According to HSE06, Au3InSb2 in I4/mmm (+5.4% shear strain between [100] and [001]) has a calculated band gap of 0.00 eV. Measurements on SnS (Pnma) at ambient pressure find a band gap of 1.08 eV (300 K, optical absorption). At the optB88-vdW level, α-SnS in Pnma (at 4 GPa) shows a calculated band gap of 0.51 eV. At the EV93 level, Na2HfAs2 in P-3m1 (on the lattice of Na2ThAs2) shows a calculated band gap of 0.47 eV. As measured, GaN (cubic, F-43m) at ambient pressure has a band gap of 3.23 eV (300 K). At the HSEsol level, zinc-blende GaN in F-43m (at 8 GPa) shows a calculated band gap of 3.42 eV. At the HSE06 level, Ba4PI4Br in C2/m shows a calculated band gap of 2.39 eV. According to LDA, CoNi2 in Fmmm has a calculated band gap of 0.00 eV. Experimentally, unstrained CdSiP2 (I-42d) has a band gap of 2.2 eV. At the RS-DDH level, cadmium silicon phosphide chalcopyrite (+2.4% uniaxial strain along [110]) shows a calculated band gap of 1.78 eV. When Mg2GeO4 (spinel, Fd-3m) is measured, the optical gap is 5.1 eV (film, spectroscopic ellipsometry). At the HSE06 level, spinel magnesium orthogermanate (+3% uniaxial strain along [001]) shows a calculated band gap of 5.13 eV. At the HSE06 level, Lu6TeO12 in R-3 shows a calculated band gap of 4.68 eV. According to r²SCANh, Ge2Si in P-3m1 (-0.75% biaxial strain in the (0001) plane) has a calculated band gap of 1.02 eV. At the DD-RSH-CAM level, ZnHfO3 in R-3 shows a calculated band gap of 7.08 eV. Experiment gives unstrained WS2 (P63/mmc) a band gap of 1.4 eV (bulk, indirect). According to DD-r²SCANH, 2H-tungsten disulfide in P63/mmc (+1% biaxial strain in the (0001) plane) has a calculated band gap of 1.44 eV.